First-principles data

4H-ZnS (P63mc, no. 186), initial space group P63mc, form 1
functional: DFT (PBEsol)
formation energy: -0.8 eV per atom
experiment: ZnS (F-43m): formation enthalpy = -206.1 kJ/mol